Simulation summary

Ti2Cu3 (I4/mmm) by PET-OMat-S (machine-learned potential) → volume 13.9 Å³ per atom [experiment: volume 13.77 Å³/atom (diffraction)]